Simulation summary

ZrSnSSe3 (space group P3m1, No. 156), biaxially strained by +2% in the (0001) plane by PBE+D3(BJ) -> atomic volume 25.1 Å3/atom
PbGe4Se3Te2 (space group R3m, No. 160) by SevenNet-0 (machine-learned potential) -> atomic volume 27.3 Å3/atom
Cd2SeTe (space group P-4m2, No. 115) by bond-order (force field) -> atomic volume 30.6 Å3/atom
cubic perovskite cesium cadmium fluoride (space group Pm-3m, No. 221), biaxially strained by -2.4% in the (001) plane by PET-OMAD-S+D3(BJ) (machine-learned potential) -> atomic volume 16.9 Å3/atom
Mn2Cu2GeSb (space group Pmm2, No. 25), biaxially strained by +2% in the (100) plane by PET-OMat-S (machine-learned potential) -> atomic volume 15.9 Å3/atom
TiTa8AlC6 (space group P-6m2, No. 187), -1% strain applied along the [11-20] axis by PBE -> atomic volume 13.0 Å3/atom
face-centered cubic platinum by PBE -> atomic volume 15.6 Å3/atom; vs measured: volume 15.08 Å³/atom (diffraction)
HfMn2 (space group P63/mmc, No. 194) by LDA -> atomic volume 13.1 Å3/atom; vs measured: volume 14.79 Å³/atom (diffraction)
Ta4NbC5 (space group R-3m, No. 166), biaxially strained by +3% in the (0001) plane by LDA -> atomic volume 11.2 Å3/atom
NaGa4 (space group I4/mmm, No. 139), biaxially strained by -3.6% in the (001) plane by r2SCAN -> atomic volume 18.4 Å3/atom; vs measured: unstrained NaGa4 (I4/mmm): volume 20.17 Å³/atom (diffraction)
LiTaTeO6 (space group Imma, No. 74) by PBEsol -> atomic volume 14.9 Å3/atom
SnSiC2 (space group P3m1) by PBEsol -> atomic volume 13.1 Å3/atom
Cu3Au3Sn2 (space group R-3m, No. 166) by PBEsol -> atomic volume 16.5 Å3/atom
KYS2 (space group R-3m) by SevenNet-0 (machine-learned potential) -> atomic volume 26.4 Å3/atom; vs measured: volume 25.54 Å³/atom (293 K, diffraction)
LuAP (LuAlO3) (space group P63/mmc, No. 194) by r2SCAN -> atomic volume 11.3 Å3/atom
BAl3As4 (space group Amm2) by PET-OMat-S+D3(BJ) (machine-learned potential) -> atomic volume 20.4 Å3/atom